{"compound": "Li4Sc2O5", "space_group": "Cmmm, No. 65", "method": "DFT-r2SCAN", "shear modulus G [GPa]": 89, "E-modulus [GPa]": 218}
{"compound": "Mo9Ni7P6", "space_group": "P-1, No. 2", "method": "DFT-r2SCAN", "shear modulus G [GPa]": 86, "E-modulus [GPa]": 234}
{"compound": "InTe2Se", "space_group": "P2_1/m, No. 11", "method": "r2SCAN+rVV10", "shear modulus G [GPa]": 12, "E-modulus [GPa]": 32}
{"compound": "Ag2SiO3", "space_group": "P2_12_12_1, No. 19", "method": "r2SCAN+rVV10", "shear modulus G [GPa]": 19, "E-modulus [GPa]": 53}
{"compound": "RbPtSn2", "space_group": "Cmcm, No. 63", "method": "r2SCAN+rVV10", "shear modulus G [GPa]": 19, "E-modulus [GPa]": 48}
{"compound": "cubic HfO2", "method": "DFT-r2SCAN", "shear modulus G [GPa]": 123, "E-modulus [GPa]": 321, "measured": "HfO2 (P21/c): shear modulus = 109.2 GPa (powder, sonic resonance at room temperature), Young's modulus = 283.6 GPa (powder, sonic resonance at room temperature)"}
{"compound": "AgCdBr3", "space_group": "P2_1, No. 4", "method": "r2SCAN+D4", "shear modulus G [GPa]": 3, "E-modulus [GPa]": 9}
{"compound": "ScCrGe2", "space_group": "Pbam", "method": "r2SCAN+rVV10", "shear modulus G [GPa]": 78, "E-modulus [GPa]": 186}
{"compound": "W2AlSi3", "space_group": "P4mm, No. 99", "method": "DFT-r2SCAN", "shear modulus G [GPa]": 158, "E-modulus [GPa]": 381}
{"compound": "B2 FeRh", "method": "DFT-r2SCAN", "shear modulus G [GPa]": 86, "E-modulus [GPa]": 227, "measured": "Young's modulus = 170 GPa (measured Young's modulus)"}
{"compound": "CeTeO5", "space_group": "C2/c, No. 15", "method": "DFT-r2SCAN", "shear modulus G [GPa]": 75, "E-modulus [GPa]": 195}
{"compound": "Mn3Co4Al", "space_group": "I4/mmm, No. 139", "method": "r2SCAN+rVV10", "shear modulus G [GPa]": 129, "E-modulus [GPa]": 322}
{"compound": "Pd2Al", "space_group": "Pnma, No. 62", "method": "DFT-r2SCAN", "shear modulus G [GPa]": 57, "E-modulus [GPa]": 154}
{"compound": "MnCo2Al4", "space_group": "I4/mmm, No. 139", "method": "DFT-r2SCAN", "shear modulus G [GPa]": 89, "E-modulus [GPa]": 217}
{"compound": "spinel ZnCr2S4", "space_group": "Fd-3m", "method": "DFT-r2SCAN", "shear modulus G [GPa]": 47, "E-modulus [GPa]": 121}
{"compound": "Cu8Ge", "space_group": "I4/mmm, No. 139", "method": "r2SCAN+rVV10", "shear modulus G [GPa]": 50, "E-modulus [GPa]": 136}
{"compound": "IrSbSe4", "space_group": "C2/m, No. 12", "method": "r2SCAN+rVV10", "shear modulus G [GPa]": 26, "E-modulus [GPa]": 65}
{"compound": "NiAlW2O8", "space_group": "P1, No. 1", "method": "r2SCAN+U", "shear modulus G [GPa]": 96, "E-modulus [GPa]": 249}
{"compound": "La2NiGa", "space_group": "P2_1/m, No. 11", "method": "DFT-r2SCAN", "shear modulus G [GPa]": 17, "E-modulus [GPa]": 47}
{"compound": "Nb18VGa11", "space_group": "C2, No. 5", "method": "DFT-PBEsol", "shear modulus G [GPa]": 97, "E-modulus [GPa]": 247}
{"compound": "La2MgRh4Ge3", "space_group": "P-4m2", "method": "DFT-r2SCAN", "shear modulus G [GPa]": 35, "E-modulus [GPa]": 97}
{"compound": "YFe3", "space_group": "R-3m, No. 166", "method": "DFT-r2SCAN", "shear modulus G [GPa]": 55, "E-modulus [GPa]": 142}
{"compound": "Sc11Mg9Ni4", "space_group": "Cmmm", "method": "DFT-r2SCAN", "shear modulus G [GPa]": 25, "E-modulus [GPa]": 66}
{"compound": "NbAu3", "space_group": "Pmmn, No. 59", "method": "DFT-r2SCAN", "shear modulus G [GPa]": 60, "E-modulus [GPa]": 162}